{"formula": "CdZn4Se2Te3", "sg": "R3m", "xc": "hybrid DFT (HSE06)", "computed minimum direct band gap [eV]": 1.115}
{"formula": "tetragonal MgAu2S4", "sg": "I41/a, No. 88", "xc": "r²SCAN50", "computed minimum direct band gap [eV]": 3.504}
{"formula": "cubic Li2AuBr", "sg": "Fm-3m, No. 225", "xc": "DFT-PBEsol", "computed minimum direct band gap [eV]": 0.193}
{"formula": "CaPbF6", "sg": "Fm-3m", "case": "at 8 GPa", "xc": "DFT (LDA)", "computed minimum direct band gap [eV]": 4.283}
{"formula": "orthorhombic CsRb2AuF4", "sg": "Imm2, No. 44", "xc": "PBE0", "computed minimum direct band gap [eV]": 3.517}
{"formula": "rhombohedral Ca4N2ClI", "sg": "R-3m, No. 166", "case": "(11-20) biaxial strain, ε = +2.4%", "xc": "DD-RSH-CAM+SOC", "computed minimum direct band gap [eV]": 3.487}
{"formula": "rhombohedral MgCdSSe", "sg": "R3m, No. 160", "xc": "hybrid DFT (HSE06)", "computed minimum direct band gap [eV]": 2.330}
{"formula": "tetragonal La5AuS8", "sg": "I-4, No. 82", "xc": "hybrid DFT (HSE06)", "computed minimum direct band gap [eV]": 2.376}
{"formula": "monoclinic AlGa2P2Sb", "sg": "Cm, No. 8", "case": "(100) biaxial strain, ε = +2%", "xc": "hybrid DFT (HSE06)", "computed minimum direct band gap [eV]": 1.552}
{"formula": "B20 RuGe", "case": "-1% uniaxial strain parallel to [001]", "xc": "hybrid DFT (HSE06)", "remark": "doubtful", "computed minimum direct band gap [eV]": 0.638, "experimental value": "unstrained RuGe (B20 cubic, P213): band gap 0.15 eV (ceramic, electrical resistivity)"}
{"formula": "rhombohedral LaIrH6", "sg": "R-3m, No. 166", "case": "(11-20) biaxial strain, ε = -1.2%", "xc": "hybrid DFT (HSE06)", "computed minimum direct band gap [eV]": 3.958}
{"formula": "trigonal InSnO3", "sg": "P-31m, No. 162", "xc": "HSE06+D3(BJ)", "computed minimum direct band gap [eV]": 2.673, "m_h* (harmonic average over directions) [m₀]": 0.751, "Voigt–Reuss–Hill shear modulus [GPa]": 31.55, "modulus of elasticity (Hill average) [GPa]": 85.73, "C11 [GPa]": 184.6, "C12 [GPa]": 77.74}
{"formula": "monoclinic MgGeP2O8", "sg": "C2/m, No. 12", "xc": "r²SCAN+rVV10", "computed minimum direct band gap [eV]": 4.436}
{"formula": "tetragonal CsK3S2", "sg": "P-4m2, No. 115", "xc": "DD-RSH-CAM", "computed minimum direct band gap [eV]": 4.282}
{"formula": "orthorhombic BaCaHgF6", "sg": "Imm2, No. 44", "xc": "DD-PBE0", "computed minimum direct band gap [eV]": 7.402}
{"formula": "8H-ZnS", "sg": "P63mc", "case": "at 3 GPa", "xc": "r²SCAN+D4", "computed minimum direct band gap [eV]": 2.935, "experimental value": "ZnS (8H, P63mc) at ambient pressure: band gap 3.83 eV"}
{"formula": "orthorhombic BaZnTe2O7", "sg": "Ama2, No. 40", "case": "(001) biaxial strain, ε = -1%", "xc": "DD-r²SCANH", "computed minimum direct band gap [eV]": 4.818}
{"formula": "trigonal Cd3Se2Te", "sg": "P3m1, No. 156", "xc": "r²SCAN0", "computed minimum direct band gap [eV]": 1.901}
{"formula": "orthorhombic Al2Ga2SbAs3", "sg": "Pmm2, No. 25", "xc": "DFT (r2SCAN)", "computed minimum direct band gap [eV]": 1.008}
{"formula": "trigonal In2AlN3", "sg": "P3m1, No. 156", "case": "-1.5% uniaxial strain parallel to [0001]", "xc": "revM11", "computed minimum direct band gap [eV]": 6.878}
{"formula": "Ag2CaPbCl6", "sg": "R3", "xc": "DD-RSH-CAM", "computed minimum direct band gap [eV]": 6.215}
{"formula": "Mg7CdO8", "sg": "R-3m", "xc": "sX-LDA", "computed minimum direct band gap [eV]": 3.893}
{"formula": "SrPb2Te3", "sg": "P-3m1", "xc": "DFT (r2SCAN)", "computed minimum direct band gap [eV]": 1.573}
{"formula": "cubic Rb2LiAsF6", "sg": "Fm-3m, No. 225", "xc": "DFT (r2SCAN)", "computed minimum direct band gap [eV]": 5.308}
{"formula": "orthorhombic perovskite BaTiO3", "xc": "hybrid DFT (HSE06)", "computed minimum direct band gap [eV]": 4.167, "experimental value": "BaTiO3 (tetragonal, P4mm): smallest direct gap 3.05 eV (single crystal, 298 K, from k^2 extrapolation, optical absorption edge)"}
{"formula": "Ra4BiP3H4", "sg": "R3m", "xc": "DD-PBE0", "computed minimum direct band gap [eV]": 1.452}
{"formula": "tetragonal BP", "sg": "P42/mnm, No. 136", "xc": "DFT (LDA)", "computed minimum direct band gap [eV]": 1.297, "experimental value": "BP (F-43m): smallest direct gap 4.25 eV (film, photo- and electroreflectance)"}
{"formula": "monoclinic Zn7Se4S2Te", "sg": "Cm, No. 8", "xc": "hybrid DFT (HSE06)", "computed minimum direct band gap [eV]": 1.865}
{"formula": "orthorhombic MgHgTh2N4", "sg": "Pmm2, No. 25", "xc": "revM11", "computed minimum direct band gap [eV]": 4.990}
{"formula": "ScGaN2", "sg": "R3m", "xc": "DFT (LDA)", "computed minimum direct band gap [eV]": 2.230}
{"formula": "AgCdVSO3", "sg": "P1", "case": "on the lattice of AgZnVSO3", "xc": "DFT-PBEsol", "remark": "doubtful", "computed minimum direct band gap [eV]": 1.461}
{"formula": "orthorhombic Ga3AlAs2Sb2", "sg": "Pmm2, No. 25", "xc": "GW (G₀W₀@HSE06)", "computed minimum direct band gap [eV]": 1.083}